Compound	Space group	System	expt.	Theory	Remark	Result
monoclinic MgZnCl₄	C2/m	freestanding sheet, 2 layers	-	HSE06@PBE	-	electron affinity 2.98 eV
rhombohedral antimony tritelluride	R-3m	freestanding sheet, 2 layers	-	PBEsol+D3(BJ)	-	electron affinity 4.35 eV
trigonal Ga₂AlN₃	P3m1	C_N (next to 3 Al and 1 Ga), 1 in 12	-	vdW-DF-cx	doubtful	net spin moment of the cell 0.493 μB; largest spin moment on one atom 0.255 μB
ZrTi3Mo4Si8	C2	neutral Ti-on-Mo antisite (next to 6 Si), 32-atom cell, from the pure elements	-	r2SCAN meta-GGA	-	formation energy -0.49 eV
trigonal Te	P3221	(0001) surface, 15.9 Å film	Te (hexagonal, P3121): work function = 4.95 eV	DFT (PBEsol)	-	work function 4.48 eV
monoclinic In₂Sn	C2/m	-	-	DFT (PBEsol)	-	lattice constant a 5.687 Å; lattice constant b 3.328 Å; lattice constant c 8.137 Å; density 7.516 g/cm³; mean distance to the nearest neighbour 3.284 Å; β of the conventional cell 92.05 °
hexagonal nickel monotelluride	-	-	volume = 18.45 Å³/atom (diffraction)	DFT (PBEsol)	-	volume 17.7 Å³ per atom
orthorhombic hafnium zirconate(100)	Pmmn	5.3 Å film	-	BLYP	-	electron affinity 1.63 eV
MgGeP2	Pna21	(010) surface, 12.2 Å film	bulk MgGeP2 (sphalerite, F-43m): band gap = 2.0 eV	PBE+D3(BJ)	-	theoretical smallest direct gap 1.680 eV
HfZrS4	-	neutral S vacancy (next to 2 Hf and 1 Zr) in a sheet, 36-atom cell	-	DFT (PBE)	doubtful	net spin moment of the cell 0.201 μB; largest spin moment on one atom 0.040 μB
MgCaO2	R-3m	-	-	DFT (PBE)	-	theoretical smallest direct gap 4.443 eV
rhombohedral Be₃ZnS₂Te₂(11-20)	R3m	7.7 Å film	-	DFT (PBE)	-	mean distance to the nearest neighbour 2.214 Å; distance between the film's outermost nuclei 6.450 Å; shortest distance between two atoms 2.018 Å
bcc vanadium metal(110)	-	12.6 Å film	V (bcc, Im-3m): mean surface energy = 2.5 J/m²	DFT (PBE)	doubtful: it includes the strain energy of another functional's geometry	surface energy 2.44 J/m²
In2GaAlSe3S3	P1	-	-	PET-OMat-S (machine-learned potential)	-	shear modulus (Hill average) 19.79 GPa; Young's modulus (Hill average) 53.74 GPa; highest zone-centre vibration of the computed cell 330.9 cm⁻¹; energy of mixing from In2GaAlSe6 and In2GaAlS6 in the R3 structure 8.027 meV/atom; Poisson's ratio (Hill average) 0.358; longitudinal speed of sound in a polycrystal 4.274 km/s
tetragonal YScN₂(110)	P4/mmm	9.4 Å film	-	AM05	doubtful: it includes the strain energy of another functional's geometry	surface energy 1.02 J/m²
rhombohedral Ge₃Si₅	R3m	-	-	r2SCAN meta-GGA	-	theoretical widest gap near the Fermi level 0.642 eV; theoretical gap between filled and empty levels 0.642 eV
HfTiN2	P4/mmm	-	-	r2SCAN meta-GGA	-	density of states within about 0.4 eV of the Fermi level 0.402 states/eV per atom
orthorhombic ZrTi₄N₅(001)	Immm	22.7 Å film	-	DFT (PBEsol)	-	work function 3.04 eV
rhombohedral CdHgSTe	R3m	Cl_Te, 1 in 7	-	rev-vdW-DF2	doubtful: it includes the strain energy of another functional's geometry	substitution energy -1.23 eV
rhombohedral Sn₂CGe	R3m	neutral V_Sn (3-fold site), 28-atom cell, from the pure elements	-	RPBE	doubtful: it includes the strain energy of another functional's geometry	formation energy 1.78 eV
orthorhombic elemental gallium(001)	Cmce	7.0 Å film	Ga (Cmce): mean surface energy = 0.77 J/m² (293 K)	CHGNet 0.3.0 (machine-learned potential)	doubtful	surface energy 0.23 J/m²
monoclinic Al₄SiO₈(001)	C2/m	7.4 Å film	-	DFT-LDA	-	ionization energy 6.89 eV
zinc blende cadmium(II) selenide	-	-	CdSe (P63mc): bulk modulus = 53 GPa	WC	-	bulk modulus 54 GPa
CsCl-type LiAg(110)	-	13.4 Å film	-	DFT-LDA	doubtful: it includes the strain energy of another functional's geometry	surface energy 0.78 J/m²
fluorite-type cobalt disilicide	-	Ge_Si, 1 in 16	-	revPBE	doubtful: it includes the strain energy of another functional's geometry	substitution energy 0.73 eV
tetragonal LuOBiS₂	P4/nmm	freestanding sheet, 2 layers	-	r2SCAN+rVV10	-	electron affinity 4.17 eV
tetragonal ThGaSi	I-4m2	-	-	r2SCAN+D3(BJ)	-	density of states within about 0.4 eV of the Fermi level 0.603 states/eV per atom
cubic Li₃BaGaTe₄	P-43m	neutral V_Li, 36-atom cell, from the pure elements	-	PBE+D3	doubtful: it includes the strain energy of another functional's geometry	formation energy 0.67 eV
HfZrNb2O8	Pmm2	-	-	DFT (PBE)	-	density of states within about 0.4 eV of the Fermi level 0.481 states/eV per atom
rhombohedral zinc germanium diarsenide	R3m	neutral Liᵢ, 28-atom cell, from the pure elements	-	DFT (PBEsol)	-	formation energy -0.85 eV
Hg2ZnS3	Imm2	-	-	PET-MAD-S 1.6 (machine-learned potential)	-	bulk modulus 60 GPa
orthorhombic Hf₂TiC₃(001)	Immm	9.6 Å film	-	DFT (PBE)	-	density of states within about 0.2 eV of the Fermi level 0.250 states/eV per atom